Simulation summary

GW (G0W0 from HSE06) gives KLi2F3 (I4/mmm) (in the RbLi2F3 lattice) a computed band gap of 11.53 eV.
PBEsol predicts that In3AlP4 (I-42m) (in the In3AlAs4 lattice) has a computed band gap of 0.52 eV. Measurements on In3AlP4 (alloy, P63mc) find a band gap of 2.05 eV (nanostructure, 300 K, cathodoluminescence).
WC gives ZrTiSi (I4/mmm) (+2.4% biaxial strain in (001), no Poisson relaxation) a computed band gap of 0.00 eV.
r2SCAN gives Lu3InC2F4 (Cm) a computed band gap of 1.69 eV.
evGW0@r2SCAN gives KLi3O2 (Pn-3m) a computed band gap of 4.44 eV.
HSE06 gives Sc3CoAl3Sn2 (P-62m) a computed band gap of 0.00 eV.
HSE06 predicts that KRbH2F4 (I422) has a computed band gap of 8.99 eV.
rVV10 gives Nb5VMo2 (C2) (uniaxial strain ε = -4.5% along [100]) a computed band gap of 0.00 eV.
LDA predicts that Ag2HgPbTe4 (I-42m) has a computed band gap of 0.00 eV.
LDA gives SnGeSi4 (P3m1) (external pressure of 8 GPa) a computed band gap of 0.00 eV.
DSH predicts that Mg2CdZnS4 (P-42m) has a computed band gap of 4.20 eV.
rev-vdW-DF2 gives Mg3PdGa2Al3 (P-62m) a computed band gap of 0.00 eV.
HSE06 predicts that Sc2Nb2SnGe (Imma) has a computed band gap of 0.00 eV.
mTASK gives Ca2AuN (R3m) (in the Sr2AuN lattice) a computed band gap of 1.73 eV.
PBEsol predicts that Sn2SiC (P3m1) (uniaxial ε_[0001] = +2%, ε_⊥ = 0) has a computed band gap of 0.00 eV.
BEEF-vdW predicts that Hf2Ti2C3 (I4/mmm) has a computed band gap of 0.00 eV.
HISS+SOC gives BiSbTe3 (P2/m) (external pressure of 1 GPa) (remark: doubtful: the k-points may have missed a band edge, or a crossing of bands) a computed band gap of 0.31 eV.
DD-RSH-CAM predicts that Mg4TaNbN6 (Cm) (external pressure of 7.5 GPa) has a computed band gap of 3.27 eV.
MVS gives TiSi2C3 (I-4m2) (uniaxial strain ε = -0.75% along [001]) a computed band gap of 1.22 eV.
HSE06+D3(BJ) predicts that Mo4S5Se3 (Cm) has a computed band gap of 1.31 eV.
PBEsol+DMFT gives CuTiP2 (P4/nmm) a computed band gap of 0.00 eV.
GAM gives Sn4Si3C (P3m1) ((0001)-plane biaxial strain: +1.5%) a computed band gap of 0.00 eV.
r2SCAN predicts that GaAl3As2PSb (Pm) (+1% biaxial strain in (001), no Poisson relaxation) has a computed band gap of 0.56 eV.
GW (G0W0 from HSE06) predicts that tetradymite Bi2Te2S has a computed band gap of 0.81 eV. Measurements on it find a band gap of 0.22 eV (polycrystal, from the Seebeck coefficient against temperature).
mBEEF gives Rb2AgCuTe2 (P-6m2) a computed band gap of 0.66 eV.
revTPSS gives BaScGeF (P4/nmm) a computed band gap of 0.71 eV.
optB88-vdW+U gives AgHgInS3 (Cm) a computed band gap of 0.00 eV.
DD-r2SCANH predicts that 2H-molybdenum(IV) telluride (uniaxial ε_[0001] = -1.5%, ε_⊥ = 0) has a computed band gap of 1.03 eV. Measurements on unstrained MoTe2 (2H, P63/mmc) find a band gap of 0.88 eV (300 K, infrared measurement at ambient conditions).
PBE0+SOC gives In7P2As3Sb2 (R3m) (uniaxial strain ε = -0.75% along [1-100]) a computed band gap of 0.23 eV.
AM05 gives Sr3NbSn2O9 (P-3m1) (remark: doubtful: a missing or small moment may come from starting with too little spin, or none) a computed band gap of 0.00 eV.
DD-PBE0 gives InAl3P3Sb (Pmm2) a computed band gap of 1.55 eV.
r2SCAN-L predicts that ReRu2 (P63/mmc) has a computed band gap of 0.00 eV.